| Compound | Symmetry | Case | expt. | Functional | Remark | Result |
|---|---|---|---|---|---|---|
| wurtzite MgTe | P63mc | As substituting for Te, 1 in 18 | - | PBEsol | - | lattice constant a 4.543 Å; lattice constant c 7.389 Å; average bond length at the dopant site (4 nearest neighbors) 2.575 Å; ΔV/V (per-atom volumes) -1.176 % |
| orthorhombic Ge1 Hf1 Si1 Zr1(100) | Pmn2_1 | 7.6 Å thick film | - | PBEsol | - | surface energy σ 1.90 J/m^2 |
| trigonal iridium ditelluride | P-3m1 | - | IrTe2 (C2): volume = 23.77 Å³/atom (100 K, diffraction) | LDA | - | average volume per atom 23.1 Å3/atom |
| FeSe | - | sheet | - | LDA | doubtful | D(E) averaged from about 0.4 eV below to about 0.4 eV above E_F 0.723 states/eV per atom |
| MoAlSi | P3212 | (0001) surface, 4.4 Å film | - | LDA | doubtful | WF 4.57 eV |
| rhombohedral Cd2 Se2 Te3 Zn3(11-20) | R3m | 4.4 Å thick film | - | MACE-MPA-0 (machine-learned potential) | - | surface energy σ 0.15 J/m^2 |
| AuSb2 | Pa-3 | Ga substituting for Au, 1 in 8 | - | r2SCAN | - | lattice constant a 6.739 Å; average bond length at the dopant site (6 nearest neighbors) 2.829 Å; ΔV/V (per-atom volumes) 0.409 % |
| orthorhombic Br2 O11 Te6 | Cmcm | Al substituting for Te (3-fold site), 1 out of 12 | - | r2SCAN+D3(BJ) | - | lattice constant a 11.61 Å; b lattice parameter 6.934 Å; lattice constant c 15.67 Å; average bond length at the dopant site (3 nearest neighbors) 1.777 Å; ΔV/V (per-atom volumes) -0.757 % |